Simulation summary

When Ag2 Li1 P1 S4 in I-42m, #121 is calculated with LAK, the calculated smallest direct gap is 2.282 eV.
We ran DFT-LDA on an isolated sheet of ZrS2 (zirconium disulphide) and found that its calculated smallest direct gap is 1.553 eV.
We ran DFT (PBE) on an isolated sheet of Mo1 S6 W2 and found that its calculated smallest direct gap is 1.752 eV.
When Mg5 Se2 Te3 in C2/m, #12 is calculated with PBE0, the calculated smallest direct gap is 2.260 eV.
We ran DFT (PBEsol) on Ag1 Cs1 O1 in I4/mmm, #139 (+1.5% uniaxial deformation along [100]) and found that its calculated smallest direct gap is 1.396 eV.
We ran PBE0@PBE on Ca2 O6 Sn1 Zr1 in Fm-3m, #225 and found that its calculated smallest direct gap is 6.189 eV.
When Al2 La1 Lu1 O6 in Pm, #6 is calculated with HSE06@PBE, the calculated smallest direct gap is 4.052 eV.
In experiments on HfO2 (phase not stated), the smallest direct gap is 5.9 eV. We ran PBEsol0 on HfO2 in Pbca and found that its calculated smallest direct gap is 6.664 eV.
When wurtzite SiGe in P6_3mc, #186 (-2.4% equibiaxial strain in (11-20)) is calculated with LAK, the calculated smallest direct gap is 0.809 eV.
We ran PBE0 on layered lithium cobaltate and found that its calculated smallest direct gap is 4.944 eV.
Experimentally, Cs2PtI6 (Fm-3m) has an optical gap of 1.3 eV (powder, UV-vis-NIR with integrating sphere). When Cs2PtI6 (cesium hexaiodoplatinate(IV)) in Fm-3m, #225 is calculated with DFT (PBEsol), the calculated smallest direct gap is 0.393 eV.
When Ge3Si in Pmn21 (-0.75% uniaxial strain along [001]) is calculated with r2SCAN meta-GGA, the calculated smallest direct gap is 0.415 eV.
When CsPbI3 in P4/mbm is calculated with B3LYP, the calculated smallest direct gap is 2.458 eV.
We ran mBJ on C1 Na2 Se1 Zn2 in P4mm, #99 (-2.4% uniaxial deformation along [001]) and found that its calculated smallest direct gap is 1.787 eV.
When calcite lutetium orthoborate in R-3c, #167 is calculated with r2SCAN meta-GGA, the calculated smallest direct gap is 6.084 eV.
Measurements on unstrained ZnSe (F-43m) find a band gap of 2.69 eV (bulk, UV-Vis absorption). We ran DFT (PBEsol) on zinc-blende ZnSe in F-43m, #216 (+1.2% equibiaxial strain in (001)) and found that its calculated smallest direct gap is 1.131 eV.